DFT results

compound & space group & theory & remark & volume [Å³ per atom] & measured \\
\hline
rhombohedral Al4P3As & R3m & DFT (PBE) & - & 21.5 & - \\
Co6Ni2Si3Ge & Pm & DFT (r2SCAN) & - & 10.7 & - \\
orthorhombic indium(II) sulfide & Pnnm & DFT (PBEsol) & - & 23.0 & volume 23.29 Å³/atom (diffraction) \\
rhombohedral MgZnSn2O6 & R3 & DFT (PBEsol) & - & 11.6 & - \\
rhombohedral ScBi2FeO6 & R3 & DFT (r2SCAN) & not the ground state & 13.2 & - \\
L10 PdAu & P4/mmm & WC & - & 16.0 & - \\
rhombohedral BeGeAs2 & R3m & RPBE & - & 21.3 & - \\
monoclinic FeNiB2 & P21/m & PET-MAD-S 1.6 (machine-learned potential) & - & 7.8 & - \\
triclinic LaB2O4Cl & P-1 & MACE-MPA-0 (machine-learned potential) & - & 14.0 & volume 13.53 Å³/atom (diffraction) \\
GaBP2 & P-4m2 & SevenNet-0 (machine-learned potential) & - & 15.7 & - \\
tetragonal SnSSe & I41md & DFT-LDA & - & 24.1 & - \\
HfZrO4 & P21/m & DFT (PBEsol) & - & 11.0 & - \\
trigonal Sc2Ge2Se3S2 & P-3m1 & rVV10 & - & 23.0 & - \\
body-centered cubic wolfram & - & RPBE & - & 16.3 & volume 15.85 Å³/atom (diffraction) \\
wurtzite indium(III) nitride & P63mc & DFT (PBEsol) & - & 15.8 & volume 15.39 Å³/atom (diffraction) \\
trigonal BaCd2CTe & P3m1 & DFT (PBE) & - & 26.5 & - \\